Simulation summary

CoAsS (Pmn2_1) / WC (remark: doubtful: it includes the strain energy of another functional's geometry) / formation energy per atom -0.56 eV per atom
CaH2 (Fm-3m), (001) plane strained biaxially by +1% / LDA / cell volume per atom 12.6 Å³ per atom; vs measured: unstrained CaH2 (Pnma): volume 12.25 Å³/atom (150 K, diffraction)
MoIr3Pt2 (C2/m) / PBEsol / lowest optical-branch frequency at the BZ center (negative for an imaginary mode) 88.91 cm⁻¹
GeF2 (P4/nmm) / HSE06 / mass per unit volume 4.851 g cm⁻³ / mean nearest-neighbor separation 2.351 Å / cell length a 3.527 Å / c 6.086 Å / mean bond length between the Ge site and its 9 nearest neighbours 2.442 Å; vs measured: GeF2 (orthorhombic, P212121): density 3.64 g/cm³ (298 K)
TiTa4Hf5 (P4/mmm) / r2SCAN / elastic stiffness constant C33 173.7 GPa / elastic stiffness constant C44 49.15 GPa / ν_VRH 0.366
Pt5Co2Sn (I4/mmm) / PBEsol / density of electronic states g(E) within roughly 0.2 eV on either side of the Fermi level 0.868 states/eV per atom / DOS spin polarization near E_F -48.72 % / VRH shear modulus G 75.14 GPa / Young's modulus (Voigt–Reuss–Hill average) 203.7 GPa / elastic stiffness constant C11 330.9 GPa / elastic stiffness constant C12 203.7 GPa
UPt2Si2 (I4/mmm) / MACE-MPA-0 (machine-learned potential) / cell volume per atom 17.1 Å³ per atom; vs measured: UPt2Si2 (P4/nmm): volume 17.07 Å³/atom (diffraction)
BaHfV2O8 (P-3m1) / LDA+U / cell volume per atom 15.9 Å³ per atom
Fe6In2SnSb (P-6m2) / r2SCAN / cell volume per atom 17.1 Å³ per atom
Bi (I4/mmm) / PET-MAD-S 1.6 (machine-learned potential) / VRH shear modulus G 10.94 GPa / Young's modulus (Voigt–Reuss–Hill average) 30.82 GPa / elastic stiffness constant C11 63.02 GPa / elastic stiffness constant C12 52.00 GPa / elastic stiffness constant C13 54.19 GPa / elastic stiffness constant C33 60.96 GPa; vs measured: Bi (R-3m): shear modulus 12 GPa (static), Young's modulus 32 GPa (in tension)
CuIn2Bi (R3m), +2.4% (0001) biaxial strain, out-of-plane dimension fixed / r2SCAN (remark: doubtful) / strain energy 9.739 meV per atom
Ba2PdNiSb2 (P-6m2) / HSE06 / cell volume per atom 29.3 Å³ per atom